formula & symmetry & case & theory & remark & result & lab value \\
\hline
Pd$_2$Cu$_{10}$AgAu$_{11}$ & P4/mmm & - & r2SCAN & - & density 14.60 g/cm³; energy above competing phases 20 meV/atom; cohesive energy 3.72 eV/atom; states at Fermi level 0.28 per eV per atom & - \\
ThHf$_2$N$_4$ & Cmcm & - & r2SCAN & - & energy of formation -1.90 eV/atom & - \\
SiC (silicon carbide) & Pbca & - & r2SCAN & - & volume 10.8 Å³/atom & SiC (R3m): volume = 10.36 Å³/atom (diffraction) \\
Re$_2$GaGe$_2$ & I4/mmm & - & optB86b-vdW & - & energy of formation 0.13 eV/atom & - \\
Y5Ni10Al2 & Imm2 & (121) surface, no spin & r2SCAN & - & surface energy 1.65 J/m2 & - \\
Mg$_8$Hg$_3$MoSbTe$_{11}$ & P1 & - & r2SCAN+rVV10 & the magnetic order is undecided & largest atomic moment 2.13 μB; magnetisation 0.04 T; lead of parallel spins over the best other order 0.0 meV per magnetic atom & - \\
Sc2Fe2RuAl & Cmcm & (011) surface & r2SCAN & - & surface energy 1.90 J/m2 & - \\
Cu2GaAlTe4 & I-4 & - & r2SCAN+rVV10 & - & density 5.64 g/cm³; energy above competing phases 1 meV/atom; cohesive energy 3.47 eV/atom & - \\
Cd$_2$Ti$_4$N$_3$ & P$\bar{3}$m1 & - & r2SCAN & - & density 6.64 g/cm³; energy above competing phases 20 meV/atom; cohesive energy 5.28 eV/atom; states at Fermi level 0.55 per eV per atom & - \\
Ti$_4$TaTe$_4$ & I4/m & - & r2SCAN & - & energy of formation -0.75 eV/atom & - \\
MnSbS$_2$Br & C2/m & - & r2SCAN+U+rVV10 & - & calculated least direct gap 1.91 eV & - \\
ω-tungsten diboride & - & - & r2SCAN & with spin-orbit coupling & energy above competing phases 49 meV/atom & - \\